Calculated properties

* monoclinic ZnCa2AsN in No. 11: Boltzmann equation in the hybrid HSE06 wave-like tunneling fraction of κL at 300 K from the Boltzmann transport equation with HSE06 4.86 %, highest-to-lowest directional ratio of lattice thermal conductivity κl at 300 K obtained by solving the BTE with HSE06 1.81, lattice thermal conductivity along the least conductive direction at 300 K (BTE, HSE06) 2.66 W/(m K), mean ratio of phonon linewidth to phonon frequency at 300 K from the Boltzmann equation with HSE06 force constants 2.27 %, orientationally averaged κph at T = 300 K from the BTE with HSE06 force constants 3.83 W/(m K), directionally averaged HSE06 κL at 300 K with 50 nm grains 2.1 W/(m K)
* orthorhombic Al2Ca3Ge2 in No. 71: anisotropic Eliashberg theory in r2SCAN superconducting transition temperature from anisotropic Eliashberg theory in r2SCAN, including any correction for spin-orbit coupling 0.0 K
* rhombohedral GaRhSr2 in No. 160: optB86b-vdW calculated density 4.52 g cm⁻³, energy above the lowest-energy combination of other phases 8 meV per atom, density of states at the Fermi level 0.71 per eV per atom
* orthorhombic ZnNdKTe3 in No. 63: r2SCAN meta-GGA calculated density 4.99 g cm⁻³, energy above the lowest-energy combination of other phases 25 meV per atom
* Cu2MgSiSe2S2 in Pmn21, temperature: 600, bands: hse06, carriers: electrons, doping: 19: perturbation theory (r2SCAN) clamped-ion permittivity ε∞ used for AMSET transport calculations 6.5
* tetragonal CuPN2 in No. 122: rev-vdW-DF2 calculated E_gap 1.87 eV
* Nb2Co3Ge in P63/mmc: r2SCAN meta-GGA calculated density 8.82 g cm⁻³, energy above the lowest-energy combination of other phases 53 meV per atom, cohesive energy per atom 5.40 eV/atom, density of states at the Fermi level 0.63 per eV per atom
* monoclinic ZnCu2SiSe2S2 in No. 7, temperature: 600, bands: hse06, carriers: holes, doping: 19: AMSET without the carriers' screening of phonons (r2SCAN's bands fitted to HSE06's, with spin-orbit coupling) S (AMSET, p = 10¹⁹ cm⁻³, T = 600 K) 448 μV/K, peak thermoelectric power factor (PF) for holes calculated with AMSET at 600 K 10.7 μW/(cm K²), (S²σ)_max for hole doping along the highest-PF axis (AMSET, T = 600 K) 13.7 μW/(cm K²), AMSET p-type PF_best/PF_worst at 600 K and the optimal doping for the best axis 1.9, dimensionless figure of merit at 600 K, optimized over hole concentration, for an assumed phonon thermal conductivity 0.49
* triclinic BaBS3(110) slab in No. 1: r2SCAN meta-GGA specific surface energy 0.32 J m-2
* Ba3Hf2O7 in I4/mmm: B3LYP magnetic moment 0.00 μB per atom
* tetragonal Al2Ca3O6 in No. 139: DD-RSH-CAM calculated difference between the lowest direct and fundamental band gaps (E_dir − Eg) in DD-RSH-CAM 0.31 eV
* Mg3ZnTe4 in P-43m: strained cells' levels (r2SCAN, without spin-orbit coupling) conduction-band deformation potential 2.4 eV
* fergusonite TaLuO4 in No. 15: HSE06 hybrid DFT mean atomic volume 11.9 Å^3/atom; vs observed: TaLuO4 (P2/c): volume = 11.92 Å³/atom (diffraction)
* monoclinic MoLaO4 in No. 14: r2SCANh calculated E_gap 1.34 eV
* rhombohedral Rh4MgY3 in No. 166: r2SCAN meta-GGA bulk modulus B0 117 GPa
* monoclinic Al4Ta11 in No. 10: r2SCAN meta-GGA formation energy -0.22 eV/atom
* Ag2ZnSiTe4 in I-4: an optimally tuned hybrid with spin-orbit coupling calculated E_gap 1.55 eV
* monoclinic In3PtBa2 in No. 8: GGA-PBEsol formation energy -0.58 eV/atom
* MnAl2O4 spinel in Fd-3m: r2SCAN meta-GGA r2SCAN BTE mean free path Λ50 at 50% thermal conductivity accumulation at 300 K 47.4 nm, four-phonon contribution to the total scattering rate of heat-carrying phonons at 300 K (BTE, r2SCAN) 2.9 %
* trigonal CrSrTeO6 in No. 149: r2SCAN meta-GGA formation energy -2.06 eV/atom
* tetragonal ZrPbO4 in No. 88: HSE06 hybrid DFT calculated E_gap 2.94 eV
* CaPbTe2 in I41/amd: r2SCAN meta-GGA magnetic moment 0.00 μB per atom
* tetragonal Tl2Pd4Ba in No. 140: Meep, on r2SCAN ER of the wire-grid polarizer (WGP) at 193 nm 13.2 dB, pass-axis transmittance of the wire grid at 193 nm 24 %
* monoclinic MoGeAs in No. 12, spin-orbit: if heavy: isotropic Eliashberg theory in r2SCAN isotropic Eliashberg Tc 0.0 K